compound  space group  system  functional  remark  result  experiment
InGa2BP4  P3m1  -  PET-OMat-S (machine-learned potential)  -  formation enthalpy -0.1 eV atom⁻¹  -
Sn2GePb  P3m1  -1% uniaxial strain along [0001]  SCAN  -  mean density of states in a window of roughly ±0.2 eV centred on E_F 0.175 states/eV per atom; ⟨v_F⟩ 3.983 10⁵ m/s; longitudinal stress in uniaxial tension (+) or compression (−) -0.750 GPa  -
MgMnTe2  Cm  -  AM05  -  computed bandgap energy 1.3 eV  -
SnGeSi14  P-42m  -  DFT (PBE)  -  modulus of rigidity (Hill average) 56.97 GPa; Hill-averaged Young's modulus 138.7 GPa; C11 140.1 GPa; C12 52.71 GPa; C13 52.76 GPa  -
FePb2  P42/mnm  -  PET-OMat-S (machine-learned potential)  -  volume per atom 24 Å^3/atom  -
γ-TiCu  P4/nmm  -  DFT (PBEsol)  -  mean density of states in a window of roughly ±0.2 eV centred on E_F 0.602 states/eV per atom; ⟨v_F⟩ 3.928 10⁵ m/s; melting temperature T_m 1219 K  melting point = 1244 K (differential scanning calorimetry)
La5YO9  Cm  -  HSE06@PBE  -  computed minimum vertical band gap 5.783 eV  -
PdNiGe2  P21/m  (010) in-plane biaxial strain of +1.5%  DFT (PBEsol)  -  distance from Ge to its farthest first-shell neighbor 2.770 Å; strain component in the direction normal to (010) -2.240 %  -
ZrTi2GeO8  Cm  under +3% shear between [100] and [010]  PET-OMat-S (machine-learned potential)  -  total energy per atom referenced to zero strain 1.041 meV atom⁻¹; shear stress 0.956 GPa  -
WCr3O12  Pm  -  r²SCAN+rVV10  doubtful: it includes the strain energy of another functional's geometry  formation enthalpy -1.7 eV atom⁻¹  -
MgCo4O5  R3m  -  MACE-MPA-0 (machine-learned potential)  -  volume per atom 12 Å^3/atom  -
MoN  F-43m  -  SevenNet-l3i5 (machine-learned potential)  -  formation enthalpy -0.1 eV atom⁻¹  MoN (phase not stated): formation enthalpy = -0.363 eV/atom
tungsten monocarbide (WC)  R3m  (0001) in-plane biaxial strain of -2.4%  DFT-LDA  -  computed bandgap energy 0.0 eV  unstrained WC (P-6m2): band gap = 0 eV (a metal, no gap)
InAl2GaO6  R3  +2% biaxial strain in the (0001) plane  BLYP+D3(BJ)  -  computed minimum vertical band gap 2.776 eV  -
CsBe2BO3F2  R32  -  DFT (PBE)  -  lowest optical-branch frequency at the BZ center (negative for an imaginary mode) 66.43 cm-1; ⟨ε_∞⟩ 2.274; polarization-averaged long-wavelength refractive index 1.508; birefringence (n_e − n_o) -0.067  size of the birefringence = 0.064 (at 400 nm)
W2Mo2SeS7  Cm  (100) in-plane biaxial strain of +3%  PBE+D3(BJ)  -  cell parameter a 24.79 Å; lattice parameter b 3.261 Å; lattice parameter c 5.646 Å; mass density 6.448 g/cm³; mean NN distance 2.434 Å; shortest W–neighbor distance in the first coordination shell 2.419 Å  -